TASK run on LuIrAl in P-62m finished: density of states within about 0.2 eV of the Fermi energy = 0.502 states/eV per atom
PET-OMAD-S (machine-learned potential) run on La₂Pd₂O₅ in P4₂/m finished: volume = 14 A^3/atom; vs observed: volume 14.05 Å³/atom (diffraction)
DFT-r2SCAN run on TaWNb₂Co₆Al₆ in I4mm finished: density of states within about 0.4 eV of the Fermi energy = 0.649 states/eV per atom, electron spin polarization in an energy window around E_F = -4.75 %, largest local magnetic moment (spin contribution) = 1.221 μB
HISS+SOC run on HgBi₂(10-10) in P-3m1, 11.7 Å film finished: WF = 4.2 eV
DFT-PBEsol run on Y3CuZn2 in P4/mmm finished: density of states within about 0.2 eV of the Fermi energy = 0.974 states/eV per atom, shear modulus (VRH average) = 34.32 GPa, Hill Young's modulus E_H = 88.50 GPa, elastic stiffness c11 = 105.6 GPa, elastic stiffness c12 = 55.07 GPa, elastic stiffness c13 = 51.56 GPa
PET-MAD-S 1.6 (machine-learned potential) run on Hf₃Zr₃GaBi₂ in P-62m finished: volume = 22 A^3/atom
DFT-r2SCAN run on Pb₇SSe₄Te₂ in I4mm, neutral point defect V_Pb (site 3 of 7), 28-atom cell, from the pure elements finished: energy of formation = 1.7 eV
DFT-r2SCAN run on Ba₂CaB₂S₆(100) in C2/m, 9.9 Å film finished: E_surf = 0.5 J/m²
HSE12s run on YAgAl(11-20) in P-6m2, 9.1 Å film (remark: doubtful: the cells may differ in a second way, such as a distortion that only some of them made, so their differences needn't come from the stated change) finished: density of states within about 0.2 eV of the Fermi energy = 0.664 states/eV per atom
DFT-PBEsol run on Pt₃Sn₄(001) in C2/m, 16.2 Å film finished: density of states within about 0.2 eV of the Fermi energy = 0.442 states/eV per atom
DFT-PBEsol run on SrMnSi, (100) film, about 10 Å thick (on the ordered crystal's own axes) finished: net magnetization = 0.8 μB per atom
PBEsol+SOC run on rock-salt plutonium monoantimonide(110), 10.9 Å film finished: net magnetization = 2.4 μB per atom
DFT-r2SCAN run on Zr₂Zn₃Al₃ in Pmmm, neutral point defect Zr_Zn (next to 4 Al, 4 Zn and 4 Zr), 32-atom cell finished: mean outward displacement of first-shell atoms from the defect site = 0.072 Å, greatest distance moved by any host atom = 0.105 Å
mBEEF run on NbWS3Te in Pm finished: density of states within about 0.4 eV of the Fermi energy = 0.442 states/eV per atom
MACE-MPA-0 (machine-learned potential) run on Cu3NiSe4 in P-43m finished: compression modulus = 27 GPa
DFT-PBEsol run on BeCdSe2 in I-42d, neutral Be vacancy, 32-atom cell (remark: doubtful) finished: total spin moment per cell = 0.000 μB